AlSiCN (P3m1); DFT-PBEsol; heat of formation -0.9 eV atom⁻¹
SnIn₂CdN₄ (I-42m); DFT-r2SCAN; heat of formation 0.0 eV atom⁻¹
AgRbCsSb (Ama2); DFT-PBEsol; heat of formation -0.4 eV atom⁻¹
Bi₄Ga₄CdSe (R3m); PET-OMat-S+D3(BJ) (machine-learned potential); heat of formation 0.0 eV atom⁻¹
Mo₃TaS₄Se₄ (P3m1); r²SCAN+D3(BJ); heat of formation -0.9 eV atom⁻¹
BaZnGa (P63/mmc); AM05; heat of formation -0.3 eV atom⁻¹
Ti3Ir2Pd (P4/mmm); DFT-PBEsol; heat of formation -0.8 eV atom⁻¹
Cs₂S (dicesium sulfide) (Fm-3m); DFT-PBEsol; heat of formation -1.1 eV atom⁻¹; vs experimental value: Cs2S (Pnma): formation enthalpy = -360 kJ/mol (298 K)
K₃Rb₃Te₂SSe₃ (R3); DFT-r2SCAN; heat of formation -1.1 eV atom⁻¹
Zn₂ZrHf (Fm-3m); DFT-r2SCAN; heat of formation -0.3 eV atom⁻¹
fluorite-type mercury difluoride; DFT-PBEsol; heat of formation -1.4 eV atom⁻¹; vs experimental value: formation enthalpy = -422.6 kJ/mol (cubic, 298 K)
ZrNbCSn (P-3m1); DFT-PBEsol; heat of formation -0.7 eV atom⁻¹
CsGeSb (P3m1); RPA@r²SCAN; heat of formation -0.3 eV atom⁻¹
HfAgBaNaSe₄ (I-4); DFT-PBEsol; heat of formation -1.2 eV atom⁻¹
Sn8Si7C (R3m); DFT-r2SCAN; heat of formation 0.3 eV atom⁻¹
Cd₂Rb₂H₄ClF (I4/mmm); DFT-PBEsol; heat of formation -0.7 eV atom⁻¹
PtCu₃ (Pm-3m); DFT-r2SCAN; heat of formation -0.2 eV atom⁻¹; vs experimental value: formation enthalpy = -43.19 kJ/mol (powder, direct synthesis calorimetry)
Ga₂IrRu (P4/mmm); PET-OMAD-S (machine-learned potential); heat of formation -0.4 eV atom⁻¹
Mg2NiIr (Fm-3m); DFT-r2SCAN; heat of formation -0.3 eV atom⁻¹
Ge5Si3 (R3m); MS0; heat of formation 0.0 eV atom⁻¹
MoSi₂C₃ (I-4m2); DFT (LDA); heat of formation 0.2 eV atom⁻¹
Ga₄AsBi₃ (R3m); r²SCAN+SOC (remark: doubtful: it includes the strain energy of another functional's geometry); heat of formation -0.1 eV atom⁻¹
VZnAgS₃O (P1); DFT-PBEsol; heat of formation -0.8 eV atom⁻¹
SrTi2Ir3 (P4/mmm); SevenNet-l3i5 (machine-learned potential); heat of formation -0.7 eV atom⁻¹